[PBE] Co-Ni-Cu-Pd compound Co₂Ni₂CuPd (space group No. 156), -2% strain applied along the [0001] axis: mean transverse normal strain = 0.508 %
[r²SCAN] calcite-type gallium orthoborate (space group No. 167): volume = 8.6 Å^3/atom [experiment: volume 8.53 Å³/atom (100 K, diffraction)]
[HSE06] scandium indium aluminum nitride Sc₄InAl₃N₈ (space group No. 12): calculated band gap = 2.17 eV
[PBEsol+D3] Cu₂SBr₂ (space group No. 47): calculated band gap = 0.00 eV
[SCAN] WS₂ (tungsten disulphide), two-dimensional (2D) nanosheet: IP = 5.93 eV
[PBEsol] indium silver oxide InAg₃O₂ (space group No. 64), biaxially strained by -1% in the (100) plane: volume = 18.5 Å^3/atom
[PBE] ScBiO₂Se (space group No. 107): wavenumber of the lowest-lying optical phonon at the Brillouin zone centre (negative if imaginary) = 23.73 1/cm, direction-averaged optical dielectric constant = 10.57, orientationally averaged refractive index in the long-wavelength limit = 3.252
[LDA+U] cadmium nickel chloride CdNiCl₄ (space group No. 12), -1.2% strain applied along the [010] axis: net magnetic moment μ = 0.33 μB per atom